When Y$_{2}$ScInN$_{4}$ (space group P4mm, No. 99) is calculated with GGA-PBEsol, the V/N is 13 Å³/atom. We ran GGA-PBEsol on ScAlO3 (space group R3) (R3 order with 50% unlike pairs) and found that its mass per unit volume is 3.963 g/cc, its average nearest-neighbor distance is 1.931 Å, its a-axis length is 5.057 Å and its c-axis lattice parameter is 27.23 Å. As measured, ScAlO3 (perovskite, Pnma) has a density of 4.28 g/cm³. When ferroelectric orthorhombic zirconia (-1.5% [010] uniaxial strain) is calculated with PET-MAD-S 1.6 (machine-learned potential), the V/N is 11 Å³/atom. When unstrained ZrO2 (Pca21) is measured, the volume is 11.28 Å³/atom (diffraction). We ran LDA on rocksalt vanadium monoxide (remark: doubtful: the cell is unstable against strain in DFT) and found that its single-crystal elastic constant C11 is 578.9 GPa, its single-crystal elastic constant C12 is 164.5 GPa and its single-crystal elastic constant C44 is -72.85 GPa. We ran optB88-vdW on Ge2SSe (space group Pmn21) (at 1.5 GPa) and found that its computed minimum vertical band gap is 1.096 eV. As measured, Ge2SSe (alloy, Pnma) at ambient pressure has a smallest direct gap of 1.38 eV (polarised absorption and photoreflectance). We ran MACE-MPA-0 (machine-learned potential) on Au4Ag5Sn3 (space group P3m1) and found that its single-crystal elastic constant C11 is 77.84 GPa, its single-crystal elastic constant C12 is 63.16 GPa, its single-crystal elastic constant C13 is 52.89 GPa, its single-crystal elastic constant C33 is 110.0 GPa and its single-crystal elastic constant C44 is 3.37 GPa. We ran HSE06@PBE on a sheet of MoTe2 and found that its conduction band minimum below the vacuum level is 3.3 eV. When NbTi3Si4 (space group Pmmm) is calculated with SCAN (remark: doubtful: it includes the strain energy of another functional's geometry), the E$_{form}$ is -0.5 eV/atom. When AuCd$_{3}$ (space group Pm-3m, No. 221) (ε$_{biax}$ = +1.6% in the (001) plane) is calculated with MACE-MPA-0 (machine-learned potential), the V/N is 21 Å³/atom. In experiments on unstrained AuCd3 (P63cm), the volume is 20.38 Å³/atom (diffraction). We ran HSE06@PBE on CSi$_{5}$N$_{8}$ (space group I-4, No. 82) and found that its computed minimum vertical band gap is 4.026 eV. We ran MACE-MPA-0 (machine-learned potential) on TlGaPAs (space group P3m1, No. 156) (+2% [0001] uniaxial strain) and found that its V/N is 26 Å³/atom. We ran PET-MAD-S 1.6 (machine-learned potential) on cesium bromide (CsBr) (space group P6$_{3}$/mmc, No. 194) and found that its V/N is 60 Å³/atom. We ran SevenNet-l3i5 (machine-learned potential) on MgCo$_{6}$Si$_{4}$Ge$_{2}$ (space group P3m1, No. 156) (ε$_{biax}$ = +1% in the (0001) plane) and found that its V/N is 13 Å³/atom. When NbMn$_{2}$ (space group P6$_{3}$/mmc, No. 194) (ferromagnetically ordered) is calculated with GGA-PBE, the density of states within about 0.4 eV of the Fermi energy is 1.468 states/eV per atom, the spin polarization around the Fermi energy is 0.35 % and the largest atomic spin magnetic moment is 0.488 Bohr magnetons. We ran GGA-PBE on ScCr$_{4}$Mn (space group P-3m1, No. 164) and found that its largest atomic spin magnetic moment is 2.750 Bohr magnetons. We ran SCAN on NbV3O8 (space group Cmmm) (+2.25% shear strain between [001] and [100]) and found that its density of states within about 0.4 eV of the Fermi energy is 0.338 states/eV per atom, its spin polarization around the Fermi energy is 99.92 %, its largest atomic spin magnetic moment is 1.355 Bohr magnetons, its energy relative to the unstrained structure is 0.519 meV/atom and its shearing stress (τ) is 1.568 GPa. When tin selenide (SnSe) (space group Pm-3m, No. 221) is calculated with PET-OMAD-S (machine-learned potential), the V/N is 23 Å³/atom. In the lab, SnSe (Fm-3m) shows a volume of 27.27 Å³/atom (diffraction). When Co$_{2}$PtNi$_{9}$ (space group P4/mmm, No. 123) is calculated with WC, the density of states within about 0.4 eV of the Fermi energy is 1.441 states/eV per atom, the spin polarization around the Fermi energy is -64.99 % and the largest atomic spin magnetic moment is 1.832 Bohr magnetons. We ran PBEsol+D3(BJ) on InGa3O6 (space group R3) and found that its computed band gap E$_{g}$ is 2.0 eV. In the lab, In0.5Ga1.5O3 (alloy, monoclinic beta-Ga2O3 type (dominant), C2/m) shows a band gap of 4.55 eV (film). We ran GGA-PBEsol on LaBi$_{3}$O$_{8}$ (space group Cm, No. 8) and found that its E$_{form}$ is -1.5 eV/atom. We ran GGA-PBEsol on a free-standing 2D crystal of tin telluride (SnTe) and found that its average nearest-neighbor distance is 2.879 Å, its vertical height h between the lowest and highest atoms is 3.128 Å, its a-axis length is 4.466 Å and its mean bond length between the Te site and its 5 nearest neighbours is 3.110 Å. We ran r²SCAN on MgCu$_{4}$Sn (space group F-43m, No. 216) (+2% [110] uniaxial strain) and found that its density of states within about 0.2 eV of the Fermi energy is 0.145 states/eV per atom, its energy relative to the unstrained structure is 2.799 meV/atom and its uniaxial stress (+ tensile, − compressive) is 3.274 GPa. We ran r²SCAN on Ba3Fe2MoO9 (space group P63/mmc) and found that its magnetic moment is 0.0 μB/atom. We ran GW (G0W0 from PBE) on LiBiO$_{2}$ (space group R-3m, No. 166) and found that its computed minimum vertical band gap is 2.002 eV.